Calculated properties

cubic MgPt (P213) by GGA-PBE => density of states within about 0.2 eV of the Fermi level 0.400 states/eV per atom
cubic perovskite PbSnO3 (Pm-3m) by GGA-PBE => mean electron effective mass 0.23 m_e
cubic Mo6PtAl (Pm-3) by GGA-PBE (remark: doubtful: it includes the strain energy of another functional's geometry) => formation energy -0.2 eV/atom
B1 rubidium iodide, pressure: 1.5 GPa by GGA-PBEsol => mean electron effective mass 0.31 m_e; vs experiment: RbI (Fm-3m) at ambient pressure: electron mass = 0.72 m_e (polaron mass, cyclotron resonance)
cuprite (cuprous oxide) by GGA-PBEsol (remark: doubtful) => bulk modulus 130 GPa; vs experiment: bulk modulus = 112 GPa (cuprite, simple cubic, quoted earlier experiment)
orthorhombic In2AlNSb2 (Imm2) by GGA-PBEsol => volume 24 Å³/atom
orthorhombic ordered Ga0.5Al0.5P (Pmc21), under +2.25% shear between [010] and [001] by PBE+SOC (remark: doubtful) => mean electron effective mass 0.32 m_e
orthorhombic SnCoH3 (Cmcm) by GGA-PBE => calculated band gap 0.0 eV